Calculated properties

When RbF (Fm-3m) is measured, the band gap is 10.4 eV. GW (G0W0@PBE) predicts that rubidium fluoride (RbF) (Fm3̄m, no. 225) has a computed E_gap of 9.3 eV. SevenNet-l3i5 (machine-learned potential) gives an atomically thin sheet of AlSe₂TaTe₂ (-3% uniaxial strain along a shortest lattice vector) an energy difference ΔE with respect to the unstrained lattice of 4.068 meV atom⁻¹ and a 2D uniaxial stress σ (positive in tension) of -1.097 N/m. GGA-PBEsol gives hexagonal Laves phase Be₂V a V/N of 9 Å^3/atom. GGA-PBE predicts that cubic perovskite neodymium cobaltite (Pm3̄m, no. 221) (remark: doubtful) has a net magnetization of 0.3 μ_B/atom. MACE-MPA-0 (machine-learned potential) predicts that Li₂N₂Sn (P3̄m1, no. 164) has a C44 of 72.99 GPa, a polycrystalline Poisson's ratio ν (Hill average) of 0.220, a polycrystalline P-wave velocity of 6.098 km s⁻¹, a transverse elastic wave velocity in the polycrystal of 3.653 km s⁻¹ and an elastic-constant Debye temperature TD of 552.1 K. GGA-PBEsol gives MoSb₂ (Pnnm, no. 58) a density of states within about 0.2 eV of the Fermi energy of 0.801 states/eV per atom. LDA predicts that InO₆Pb₂V (Pmm2, no. 25) (-1% biaxial strain in the (001) plane) has a V/N of 14 Å^3/atom. PW91 gives LiPd2Zn (Fm-3m) a V/N of 14 Å^3/atom. In the lab, NiF2 (P42/mnm) shows a band gap of 9.0 eV. HSE gives rutile-type nickel(II) fluoride a computed E_gap of 6.0 eV. vdW-DF2 gives ordered ZnS₀.₅Se₀.₅ (P4̄m2, no. 115) a computed direct band gap of 1.144 eV. vdW-DF gives Zn5Sn7 (I4mm) a V/N of 26 Å^3/atom. Measurements on NbC (Fm-3m) find a volume of 11.16 Å³/atom (diffraction). MACE-MPA-0 (machine-learned potential) gives niobium monocarbide (NbC) (P6₃/mmc, no. 194) a V/N of 13 Å^3/atom.